## ordered NiGe0.5Si0.5 [#26]
PET-OMat-S (machine-learned potential) results
formation energy: -0.4 eV per atom

## HfVO4 [Pc], (010) surface, 14.8 Å film
PW91 results
magnetic moment: 0.2 μB per atom

## Li2TaNbO6 [#146], Hg-on-Li substitution (site 2 of 2), 1 out of 8
PBE results
lattice constant a: 5.285 Å
lattice constant c: 13.98 Å
mean distance from the doped site to its 6 nearest neighbours: 2.515 Å
change in volume per atom: 3.858 %

## AuIn2 [Fm-3m], (111) surface, 11.3 Å film
PBEsol results
density of states within about 0.2 eV of the Fermi level: 0.483 states/eV per atom

## CdZnAlGa3O8 [R3m]
MACE-MPA-0 (machine-learned potential) results
volume: 11 Å³ per atom

## (010) ordered W0.5Mo0.5 surface [#65], t_film = 4.4 Å
vdW-DF results
work function: 4.2 eV

## rutile HfO2 [P42/mnm], (100) surface, 12.1 Å film
PBE results
electron affinity: 3.7 eV
lab value: HfO2 (phase not stated): electron affinity = 2.5 eV

## zircon-type scandium orthophosphate, Si-on-P substitution, 1 out of 6
HSEsol results
calculated widest gap near the Fermi level: 5.711 eV
calculated gap between filled and empty levels: 0.515 eV
net spin moment of the cell: 0.998 μB
largest spin moment on one atom: 0.197 μB
lab value: undoped ScPO4 (I41/amd): optical gap = 7.5 eV (powder, exciton peak in VUV luminescence excitation spectrum)

## Cd3S2Se [#156], neutral native Cd interstitial, 36 atoms per supercell
PBE results
remark: doubtful
calculated gap between filled and empty levels: 0.133 eV

## L10 FePt [P4/mmm], (110) surface, 3.8 Å film
MEAM (force field) results
surface energy: 2.7 J/m²

## HfTiNi2Sn2 [Pmn21]
PET-OMat-S (machine-learned potential) results
formation energy: -0.6 eV per atom

## Pt2Ni3, (100) film, about 8 Å thick ({211} on the underlying cubic axes), with Au for the outermost Pt
LDA results
density of states within about 0.2 eV of the Fermi level: 1.572 states/eV per atom
spin polarisation near the Fermi level: -71.14 %
largest spin moment on one atom: 0.709 μB

## NbMoReS6 [Cm], sheet, 1 layer
PBE+D3(BJ) results
hole mass (harmonic mean over directions): 2.880 m_e

## Au3AgIn [#156], neutral In-on-Au antisite (next to 3 Ag, 6 Au and 2 In), 30 atoms per supercell
r2SCAN results
remark: doubtful
density of states within about 0.4 eV of the Fermi level: 0.350 states/eV per atom

## Si4GeC3 [#215], neutral vacancy on the C sublattice, 32-atom host supercell, chemical potentials taken from the elemental phases
MACE-MPA-0 (machine-learned potential) results
formation energy: 0.0 eV

## MgZn2S3 [#160], Cu-on-Zn substitution (site 1 of 2), 1 out of 8
PET-OMat-S+D3(BJ) (machine-learned potential) results
substitution energy: 1.7 eV